Computed values

VRu3 (Pm-3m) by PBEsol -> elastic constant C44 200.3 GPa, Poisson's ratio (Hill average) 0.285, longitudinal speed of sound in a polycrystal 6.769 km/s, transverse speed of sound in a polycrystal 3.711 km/s, elastic Debye temperature 520.3 K
C4H10Se (P1) by HSE06+D3 -> calculated band gap 4.79 eV
SrCaSnPbTe4 (P2/m) by PBEsol -> hole mass (harmonic mean over directions) 0.263 m_e
tungsten trioxide (P-421m), +1.5% biaxial strain in the (110) plane by LAK (remark: doubtful) -> hole mass (harmonic mean over directions) 1.673 m_e
BAl5N5Sb (P3m1) by vdW-DF -> density of states within about 0.4 eV of the Fermi level 0.121 states/eV per atom
VNi6Ge6 (P6/mmm), on the lattice of HfNi6Ge6 by PBEsol -> elastic constant C13 94.49 GPa, elastic constant C33 329.9 GPa, elastic constant C44 68.98 GPa, largest spin moment on one atom 1.544 μB, Poisson's ratio (Hill average) 0.295, longitudinal speed of sound in a polycrystal 5.408 km/s
Nb2VMo (P4/mmm) by HSE06 -> lowest optical phonon at the zone centre (negative if imaginary) 96.55 cm⁻¹
TiTaNiGa5 (P4/mmm) by r2SCAN -> energy of formation -0.20 eV per atom
YRhC (P42/mmc) by HSE12s -> lowest optical phonon at the zone centre (negative if imaginary) 93.57 cm⁻¹
Sr2MoCdO6 (Fm-3m), on the lattice of Sr2UCdO6 by r2SCAN -> calculated smallest direct gap 2.625 eV
hcp ruthenium, +1.6% biaxial strain in the (0001) plane by PBEsol -> calculated band gap 0.00 eV [experimental value: unstrained Ru (P63/mmc): band gap = 0 eV (a metal, no gap)]
PtCo2CuRuAl5 (Cm), +3% uniaxial strain along [010], other dimensions held by r2SCAN -> density of states within about 0.2 eV of the Fermi level 0.595 states/eV per atom, energy relative to the unstrained cell 10.27 meV/atom, uniaxial stress, positive in tension 7.751 GPa
3R-silver indium oxide, -2% biaxial strain in the (11-20) plane by LDA -> mean electron mass 0.31 electron masses
gallium monoxide (Imm2) by HSE06 -> bulk modulus 88 GPa
Sn4Zn2Se5Te (P3m1) by r2SCAN -> volume 34.0 Å³ per atom
Ti5W3C2N2 (C2) by PBEsol+DMFT -> largest lasting moment of a d shell in the paramagnet 0.128 μB, largest instantaneous moment of a d shell 1.565 μB, mass enhancement of the quasiparticles 1.140
Mn2Pd3Ni (C2/m) by MACE-MPA-0 (machine-learned potential) (remark: without LO-TO splitting) -> top optical phonon 206 cm⁻¹
ScCo2Si2 (I4/mmm) by PBEsol+DMFT -> largest lasting moment of a d shell in the paramagnet 0.080 μB, largest instantaneous moment of a d shell 1.348 μB, mass enhancement of the quasiparticles 1.185
stannite-type Cu2ZnSiTe4, +2.4% biaxial strain in the (001) plane, other dimensions held by HSE06 -> calculated band gap 1.01 eV [experimental value: unstrained Cu2ZnSiTe4 (tetragonal, I-42m): band gap = 1.47 eV]
Ga2AsSb (Aem2) by TM (remark: doubtful: it includes the strain energy of another functional's geometry) -> energy relative to the I-42d order 1.098 meV/atom
Ta2PtNiCu2Al2 (P-4m2) by vdW-DF -> volume 14.9 Å³ per atom
Ba3OS2 (P-3m1), P3m1 order with 33% unlike pairs by PBEsol -> volume 27.6 Å³ per atom
Mg2SiS4 (P-3m1), -2% uniaxial strain along [11-20] by r2SCAN+D3(BJ) -> calculated band gap 2.83 eV
Al3NiRu (P3m1) by rSCAN -> energy of formation -0.56 eV per atom